Simulation summary

[PBEsol] NiCoRuSi6 [P3m1, no. 156]: V/N = 13.5 A^3/atom
[r²SCAN+rVV10] B2NAs [P-6m2, no. 187]: V/N = 13.5 A^3/atom
[PBEsol] ZnCd3SeTe3 [R3m, no. 160], at 1.5 GPa: V/N = 30.2 A^3/atom
[PBE] Ge3Si [P3m1], +1.2% uniaxial strain along [1-100]: V/N = 23.2 A^3/atom
[LDA] Al2PAs [P3m1]: V/N = 21.1 A^3/atom
[PBE+U] In4NiEu [P21/m, no. 11]: V/N = 23.7 A^3/atom
[PET-OMAD-S (machine-learned potential)] NbTaZr2Si4 [P2/m, no. 10], -2% biaxial strain in the (100) plane: V/N = 17.5 A^3/atom
[PBEsol] CoFe4 [R-3m, no. 166], -3.6% biaxial strain in the (0001) plane (remark: doubtful): V/N = 9.3 A^3/atom
[PBEsol] ZnTe [P6422]: V/N = 25.0 A^3/atom [measured: ZnTe (F-43m): volume = 28.22 Å³/atom (diffraction)]
[PET-MAD-S 1.6 (machine-learned potential)] Pb2SeTe [P4/mmm], P2/m order with 67% unlike pairs: V/N = 32.5 A^3/atom
[SevenNet-0 (machine-learned potential)] NbTiPb2O6 [P4/mmm, no. 123], at 15 GPa: V/N = 12.2 A^3/atom
[PET-OMat-S (machine-learned potential)] NbTaLi2O6 [Amm2, no. 38]: V/N = 14.4 A^3/atom
[PBE] NbHfO4 [P-4m2, no. 115], at 6 GPa: V/N = 10.6 A^3/atom
[PW91] Bi2Zn3 [Pn-3m, no. 224], at 6 GPa: V/N = 25.1 A^3/atom
[PBE+U] Mg2Co2Ir2O9 [P-3c1]: V/N = 10.6 A^3/atom
[r2SCAN] SnCuAg [I4/mmm, no. 139], +2% uniaxial strain along [110]: V/N = 18.5 A^3/atom
[PBE+D3(BJ)] Sn3MgO4 [Cm, no. 8], +2.4% uniaxial strain along [001]: V/N = 16.2 A^3/atom
[PBEsol] CoNiAl3 [R3m]: V/N = 13.3 A^3/atom
[r2SCAN] Ir2TiHfSi4 [Pm, no. 6], at 4.5 GPa: V/N = 14.4 A^3/atom
[LDA] B2 ZnAg: V/N = 14.5 A^3/atom [measured: volume = 15.72 Å³/atom (diffraction)]
[PET-MAD-S 1.6 (machine-learned potential)] La2GeMoN4 [P-6m2, no. 187]: V/N = 14.1 A^3/atom
[PBE+D3(BJ)] H2CdO2 [P-3m1], -0.5% uniaxial strain along [0001]: V/N = 10.0 A^3/atom [measured: unstrained H2CdO2 (Cm): volume = 9.85 Å³/atom (diffraction)]
[PET-OMat-S (machine-learned potential)] Pd4Au3Ag2Cd3 [P-3m1]: V/N = 17.6 A^3/atom
[PBE] Ni2RuMo3Si3 [P3m1, no. 156], +0.5% biaxial strain in the (0001) plane: V/N = 15.3 A^3/atom